Computed values

OFR2 predicts that the chromium zirconium selenide Cr$_{4}$ZrSe$_{8}$ (space group P$\bar{3}$m1) (+2.25% biaxial strain parallel to (0001), zero out-of-plane strain) has a DOS near E$_{F}$ (about ±0.4 eV) of 0.356 states/eV per atom, a spin polarization around the Fermi energy of 60.97 % and a largest atomic spin magnetic moment of 2.943 Bohr magnetons.
GGA-PBEsol gives Ni5BiIn9 (space group P31m) a DOS near E$_{F}$ (about ±0.4 eV) of 0.442 states/eV per atom.
SOGGA11 gives the Fe-Co-Ni compound Fe$_{5}$Co$_{2}$Ni (space group I4/mmm) a DOS near E$_{F}$ (about ±0.4 eV) of 1.084 states/eV per atom, a spin polarization around the Fermi energy of -46.54 % and a largest atomic spin magnetic moment of 2.549 Bohr magnetons.
TM gives the Mn-Ga compound MnGa$_{4}$ (space group Im$\bar{3}$m) a DOS near E$_{F}$ (about ±0.4 eV) of 0.303 states/eV per atom and a largest atomic spin magnetic moment of 1.322 Bohr magnetons. In experiments on it, the ordered moment is 0.8 μB (cubic PtHg4 type, for Mn, 1.5 K, neutron powder diffraction).
r²SCAN predicts that Sc$_{4}$SbS$_{2}$ (space group Cmcm) (under biaxial strain of -1.5% in the (001) plane) has a DOS near E$_{F}$ (about ±0.4 eV) of 0.535 states/eV per atom, a strain energy per atom of 4.255 meV/atom and a half-trace of the in-plane stress tensor (compression negative) of -2.281 GPa.
GGA-PBEsol predicts that the Hg-Sn-Bi compound HgSnBi$_{2}$ (space group Pm$\bar{3}$m) has a DOS near E$_{F}$ (about ±0.4 eV) of 0.567 states/eV per atom, a highest Γ-point phonon frequency of the simulation cell of 92.30 cm^-1 and an energy difference ΔE with respect to the Fm$\bar{3}$m ordered configuration of 6.665 meV/atom.
HSE12 predicts that FeIn5 (space group I4/mcm) has a DOS near E$_{F}$ (about ±0.4 eV) of 0.339 states/eV per atom, a spin polarization around the Fermi energy of -9.43 % and a largest atomic spin magnetic moment of 3.170 Bohr magnetons.
GGA-PBEsol gives the lead tantalum oxide PbTaO$_{3}$ (space group Pm$\bar{3}$m) a DOS near E$_{F}$ (about ±0.4 eV) of 0.386 states/eV per atom.
DFT-LDA gives Hf$_{4}$NbS$_{8}$Te$_{2}$ (space group P3m1) (+1% strain applied along the [11$\bar{2}$0] axis) a DOS near E$_{F}$ (about ±0.4 eV) of 0.300 states/eV per atom.
GGA-PBEsol predicts that the Co-In compound CoIn$_{3}$ (space group P4$_{2}$/mnm) (remark: doubtful: the average over energy may be far from the value at the Fermi level itself, and can even change the other way) has a DOS near E$_{F}$ (about ±0.4 eV) of 0.430 states/eV per atom.
HSE gives Cu$_{3}$Te$_{6}$BrCl$_{2}$ (space group P1) a DOS near E$_{F}$ (about ±0.4 eV) of 0.197 states/eV per atom.
r²SCAN predicts that Ru5Al3 (space group Cmmm) has a DOS near E$_{F}$ (about ±0.4 eV) of 0.585 states/eV per atom and a largest atomic spin magnetic moment of 1.517 Bohr magnetons.
GGA-PBEsol gives the iron cobalt aluminum silicide Fe$_{4}$Co$_{8}$Al$_{3}$Si (space group Pm$\bar{3}$m) a DOS near E$_{F}$ (about ±0.4 eV) of 0.646 states/eV per atom, a spin polarization around the Fermi energy of -33.68 % and a largest atomic spin magnetic moment of 2.726 Bohr magnetons.
MS-PBEl gives the barium nickel silicide Ba$_{2}$NiSi$_{3}$ (space group P$\bar{6}$2m) a DOS near E$_{F}$ (about ±0.4 eV) of 0.347 states/eV per atom.
r²SCAN gives Hf4GaO8 (space group F-43m) a DOS near E$_{F}$ (about ±0.4 eV) of 0.228 states/eV per atom.
r²SCAN gives the Hf-Sc-Zn-Al compound HfSc$_{3}$Zn$_{2}$Al$_{6}$ (space group R3m) a DOS near E$_{F}$ (about ±0.4 eV) of 0.587 states/eV per atom.